r2SCAN run on ScPt3B in Cmm2 finished: volume per atom = 14.8 Å³ per atom
r2SCAN+rVV10 run on AlKTe2 in I4/mcm, No. 140 finished: volume per atom = 31.8 Å³ per atom
r2SCAN run on ZrRb2O3 in Pnma, No. 62 finished: volume per atom = 19.6 Å³ per atom
r2SCAN+U+rVV10 run on Fe3Si4O10Cl2 in P-1, No. 2 finished: volume per atom = 12.2 Å³ per atom
r2SCAN run on calcium ferrite-type Al2CaO4 in Pnma, No. 62 finished: volume per atom = 9.4 Å³ per atom [lab value: Al2CaO4 (P21/c): volume = 12.73 Å³/atom (diffraction)]
r2SCAN run on TaIrPd2 in R-3m finished: volume per atom = 15.1 Å³ per atom
r2SCAN run on BiMg in R-3m, No. 166 finished: volume per atom = 29.1 Å³ per atom
r2SCAN+rVV10 run on Cd2GeO4 in Ama2 finished: volume per atom = 13.0 Å³ per atom [lab value: Cd2GeO4 (Pnma): volume = 13.54 Å³/atom (diffraction)]